Crystal, Symmetry, Case, Theory, Remark, Result, lab value
GaSCl, No. 38, ε_biax = +0.75% in the (001) plane, SCAN+rVV10, -, hole eff. mass (directional harmonic avg.) 1.594 m₀; strain energy per atom 0.544 meV atom⁻¹; ⟨σ∥⟩ (tension positive) 0.449 GPa, -
mercury zirconium fluoride HgZrF6, No. 163, -, SG4, doubtful: it relaxed to a cell whose proportions differ from the given one's by over 8%, theoretical smallest direct gap 3.947 eV, -
lithium lanthanum iron oxide LiLa2FeO6, No. 148, [0001] axis strained uniaxially by +1.5%, PBEsol, not the ground state, volume 11.0 Å³ per atom, -
HfTiTe4, C2/m, -, PET-OMat-S (machine-learned potential), doubtful: it includes the strain energy of another functional's geometry, formation energy from the elements -0.75 eV per atom, -
Al2GaPdIr2Ti3, No. 38, -, PBEsol, -, R at 589 nm 55.83 %; index of refraction at 589 nm 3.573; k at 589 nm 3.383; index of refraction at 193 nm 1.281; k at 193 nm 2.111, -
W-Co-Al compound W2CoAl3, No. 166, -, r²SCAN, -, a-axis length 4.981 Å; c lattice constant 11.34 Å; D_calc 10.38 g/cc; average distance from each atom to its closest neighbor 2.483 Å, -
C8H12S4, No. 2, -, LDA, doubtful, CBM effective mass 2.68 m₀, -
Cd2Mg2S3Se, No. 25, -, CAM-B3LYP, -, theoretical band gap 5.62 eV, -
copper tantalum vanadium oxide CuTaVO6, No. 2, "P-1-type order, 33% pairs of dissimilar atoms", PBEsol, not the ground state, largest local magnetic moment (spin contribution) 0.569 Bohr magnetons; E − E(P1 ordering) -10.19 meV atom⁻¹, -
Mg5Cu3, Cmmm, -, r²SCAN, -, D_calc 3.893 g/cc; average distance from each atom to its closest neighbor 2.742 Å; a-axis length 6.707 Å; b 8.957 Å; c lattice constant 4.433 Å; average first-shell bond length around the Cu site 2.925 Å, -
Al4GaP4As, No. 160, -, r²SCAN, -, theoretical smallest direct gap 2.262 eV, -
zeta-Zn13Mn, -, -, MACE-MPA-0 (machine-learned potential), -, formation energy from the elements -0.02 eV per atom, -
MoAs2, C2/m, "+3.6% biaxial strain in the (001) plane, other dimensions held", r²SCAN, -, theoretical band gap 0.00 eV, "unstrained MoAs2 (C2/m): band gap 0 eV (a metal, no gap)"
monoclinic wolframite-type CuWO4, P2/c, -, r²SCAN, not the ground state, volume 10.9 Å³ per atom, CuWO4 (P-1): volume 11.10 Å³/atom (diffraction)
AuCs5O2Se, No. 123, with the lattice vectors of Cs5AuO2Te, B1WC, -, theoretical smallest direct gap 2.386 eV; 50th-percentile optical transition energy 7.530 eV, -
FePSe, P21/c, "+1.5% uniaxial strain along [001], other dimensions held", PBEsol, doubtful: the gap is so narrow that the bands may be inverted, hole eff. mass (directional harmonic avg.) 0.926 m₀, -
corundum-type Ta2Mg4O9, No. 165, ε_biax = +1% in the (11-20) plane, SevenNet-l3i5 (machine-learned potential), -, volume 11.3 Å³ per atom, unstrained Ta2Mg4O9 (P-3c1): volume 10.82 Å³/atom (diffraction)
Al5BN5P, No. 8, -, PET-MAD-S 1.6 (machine-learned potential), -, lowest zone-center optical phonon frequency (negative if imaginary) -321.7 cm-1, -
wolframite-type WMgO4, -, [010] axis strained uniaxially by -1%, HSE06, -, a-axis length 4.706 Å; b 5.627 Å; c lattice constant 4.939 Å; D_calc 6.912 g/cc; average distance from each atom to its closest neighbor 1.871 Å; d_min(W–first shell) 1.788 Å, "WMgO4 (P2/c): a = 4.686, b = 5.674, c = 4.927 Å (powder XRD, on the paper's own axes); unstrained WMgO4 (P2/c): density 6.89 g/cm³"
GeAs2O7, No. 176, -, DD-r2SCANH, -, theoretical smallest direct gap 6.587 eV, -
hafnium zirconium iron antimonide Hf3Zr3FeSb2, No. 189, -, r²SCAN, -, formation energy from the elements -0.52 eV per atom, -
zinc-blende CdTe, F-43m, -, Stillinger-Weber (force field), -, G_VRH 19.92 GPa; Young's modulus (Voigt–Reuss–Hill average) 51.72 GPa; elastic constant C11 63.38 GPa; elastic constant C12 32.25 GPa; elastic constant C44 23.50 GPa; polycrystalline Poisson's ratio ν (Hill average) 0.298, "shear modulus 14.2 GPa, Young's modulus 36.52 GPa (cubic), C11 53.3 GPa (single crystal, 293 K, ultrasonic), C12 38.4 GPa (zincblende, 77 K), C44 20.18 GPa (single crystal, 300 K), Poisson's ratio 0.4"
MoWS3Se, -, "nanosheet, +1% in-plane uniaxial strain perpendicular to the shortest lattice vector", r²SCAN, doubtful, ionization potential (IP) 6.04 eV, -
KUF6, R-3, -, SevenNet-0 (machine-learned potential), -, formation energy from the elements -3.40 eV per atom, "KUF6 (C2/m): formation enthalpy -2715 kJ/mol (298.15 K, solution calorimetry)"
SrCu7O12, Im-3, -, MACE-MPA-0 (machine-learned potential), -, lowest zone-center optical phonon frequency (negative if imaginary) 123.9 cm-1, -
Nb2Ta2SiC2, No. 160, "(0001)-plane biaxial strain: +2.4%, cell clamped out of plane", vdW-DF2, -, theoretical band gap 0.00 eV, -
lithium uranium oxide Li4UO5, No. 87, "(001)-plane biaxial strain: +2.25%, cell clamped out of plane", PBEsol, -, static dielectric constant 18.8, -
orthorhombic PdSi, -, [010] axis strained uniaxially by +2.25%, mTASK, -, density of states within about 0.2 eV of the Fermi energy 0.197 states/eV per atom, -
NiPdYBaO5, No. 99, P = 5 GPa, PBEsol, -, volume 12.3 Å³ per atom, -
Pt2HfSe4Te2, No. 8, -, rev-vdW-DF2, -, density of states within about 0.2 eV of the Fermi energy 0.233 states/eV per atom, -
GeSn2S3Se3, R3, on the lattice of HfSn2S3Se3, r2SCAN+rVV10, -, theoretical smallest direct gap 1.112 eV, -
Cd5SSeTe3, R3m, R3m order with 7% unlike pairs, Stillinger-Weber (force field), -, volume 30.7 Å³ per atom, -